Calculated properties

| compound | space group | case | method | volume [Å³/atom] | experiment |
|---|---|---|---|---|---|
| LiYSiO4 | P21/c | - | HSE06 | 11.8 | - |
| Fe1 Ga1 O3 | R-3 | - | HSE06 | 9.9 | - |
| Y2Cu17 | R-3m | - | r²SCAN | 13.4 | - |
| Cu2 K1 Nb1 S4 | Ama2 | - | r2SCANh | 23.7 | - |
| Mo9O26 | P2/c | - | r2SCANh | 14.2 | volume = 13.86 Å³/atom (diffraction) |
| Nd4AsS3 | I4/mmm | - | r2SCAN+rVV10 | 24.5 | - |
| Pd | Fm-3m | no spin | r²SCAN | 15.0 | Pd (Fm-3m): volume = 14.71 Å³/atom (diffraction) |
| Au2 Mg1 Ti1 | Fm-3m | - | r²SCAN | 17.1 | - |
| α-Zr2O(PO4)2 | C2/m | - | r²SCAN | 13.3 | Zr2O(PO4)2 (Cmce): volume = 13.06 Å³/atom (diffraction) |
| Sr16MnGe15O48 | Fm-3m | - | r2SCANh | 10.9 | - |
| Ba16 Cu15 In1 O24 | Cm | spin polarization neglected | r2SCANh | 21.3 | - |
| Tl2Ag2GeTe4 | Fmm2 | - | r2SCAN+rVV10 | 29.7 | - |
| Ge1 S2 | P21/c | - | rev-vdW-DF2 | 24.3 | Ge1 S2 (I-42d): volume = 22.88 Å³/atom (diffraction) |
| Al7 Cu4 Ge1 O16 | P2/m | - | r2SCAN+U | 9.5 | - |
| Li1 Mo2 O8 Tm1 | P2/c | spin polarization neglected | r²SCAN | 11.8 | - |
| Te3 Tl2 | Cc | - | r2SCAN+rVV10 | 34.9 | volume = 32.91 Å³/atom (diffraction) |
| Ca1 In1 | I4/mmm | - | r2SCAN+rVV10 | 27.8 | - |
| Sc8SnSb5 | I-4 | - | r2SCAN+rVV10 | 23.4 | - |
| Ge1 K2 Pd2 | I4/mmm | - | r2SCAN+rVV10 | 25.6 | - |
| Bi2 Ge2 Zr5 | Cmce | - | r²SCAN | 22.1 | - |
| Ag16 O32 Sb1 Si7 Zn8 | P1 | - | r2SCANh | 13.2 | - |
| Al5 Li1 O8 | P4332 | - | HSE06 | 8.8 | - |
| Al1 Co3 U2 | P63/mmc | - | r²SCAN | 14.6 | - |
| Mo1 O48 Pb16 Ti15 | Fmm2 | - | r²SCAN | 13.1 | - |
| Cd1 Mg2 Te3 | Cc | - | r²SCAN | 34.2 | - |
| Ni1 Sm4 Zn1 | F-43m | - | r²SCAN | 25.6 | - |
| Au1 Ru1 Te4 | P2/m | - | r²SCAN | 27.1 | - |
| Mo1 S1 Se1 | Pnma | - | r2SCAN+D4 | 19.6 | - |
| Gd1 Mo5 O8 | P21/c | - | r²SCAN | 11.4 | - |
| Ba1 Bi1 Pt2 Sn1 | P21/m | - | r²SCAN | 25.3 | - |
| As8 Fe1 Hg7 P8 | P1 | - | r2SCAN+rVV10 | 23.2 | - |
| ordered Mg0.9375Zn0.0625 | P-6m2 | - | r²SCAN | 21.9 | - |